## ordered VMn$_2$Ge$_{0.5}$Si$_{0.5}$ (P4/mmm), neutral vanadium antisite on the Ge site, 32-site supercell
r²SCAN results
remark: doubtful
density of states within about 0.4 eV of the Fermi level: 0.405 states/eV per atom
spin polarisation near the Fermi level: -92.27 %
net spin moment of the cell: 7.002 μB
largest spin moment on one atom: 1.190 μB

## SnGeO3 (P21/c), Sb substituting for Ge, 1 in 8
rVV10 results
lattice constant a: 6.577 Å
lattice constant b: 9.009 Å
lattice constant c: 6.104 Å
mean distance from the doped site to its 4 nearest neighbours: 2.058 Å
change in volume per atom: 0.135 %

## wurtzite InSb (P63mc)
MS2 results
formation energy: -0.07 eV/atom
lab value: InSb (zincblende, F-43m): formation enthalpy -30.5 kJ/mol (300 K)

## Rb4OBr2 (I4/mmm)
r²SCAN results
volume: 36.6 Å³/atom
lab value: volume 36.52 Å³/atom (diffraction)